Calculated properties

- chalcopyrite GaAlAs2: HSE06+D3 volume 22.1 A^3/atom
- Ca3Al2Hf2SiO12 (space group I4_1/acd): an estimate of Ce³⁺'s light (PBEsol ΔSCF and a learned potential's force constants) estimated Stokes shift of the Ce³⁺ emission 0.22 eV, predicted full width at half maximum of each of the two Ce³⁺ emission sub-bands at 300 K 200 meV
- LiCaZnSiC6 (space group P-3m1): r2SCAN volume 12.4 A^3/atom
- Li2MgGeSe4 (space group I-42m): HSE06 calculated smallest direct band-gap energy E_g,dir 2.77 eV, calculated band gap with SOC 2.64 eV
- Ca2PbSnSi2O10 (space group P-1), neutral oxygen vacancy, O-rich limit: r2SCAN formation energy E_f 2.25 eV
- RbMo2O4 (space group C2/c): r2SCAN mean surface energy of the equilibrium morphology 0.57 J/m², relative area of the most exposed facet family in the Wulff construction 53 %, Wulff shape flatness 2.68
- MgZn3TeS3 (space group P3m1), gap: HSE06, wavelength: 589, thickness: 500: an independent-particle absorption spectrum (r²SCAN+rVV10, shifted to HSE06's gap) calculated offset of the absorption edge above E_g 1.60 eV, n at 589 nm 2.47, birefringence (λ = 589 nm) 0.029
- KTl2In3Te2Se4 (space group I4/mcm): HSE06 calculated bandgap 1.50 eV
- CaGaN (space group P4/nmm): r2SCAN theoretical density 4.32 g/cm3, signed distance to the hull of all other phases (positive above) -12 meV per atom, energy of cohesion 4.10 eV per atom, density of states at the Fermi energy 0.14 per eV per atom; vs measured: CaGaN (phase not stated): density = 4.268 g/cm³ (tetragonal, X-ray density)
- α-GaN: HSE06 volume 11.4 A^3/atom; vs measured: volume = 11.52 Å³/atom (diffraction)
- SrTi4Zn (space group P-3m1): r²SCAN+rVV10 volume 23.2 A^3/atom
- NiFe2AsTe2 (space group P6_3/mmc): r2SCAN volume 18.3 A^3/atom
- WCrCo2B2 (space group Pmn21): r2SCAN enthalpy of formation -0.28 eV per atom
- CaHgSn2N2 (space group P-3m1): r²SCAN+rVV10 volume 19.7 A^3/atom
- Zn3FeTa2N6 (space group P2_1): HSE06 calculated bandgap 2.25 eV
- In2SiO5 (space group C2/c): HSE06 calculated bandgap 3.52 eV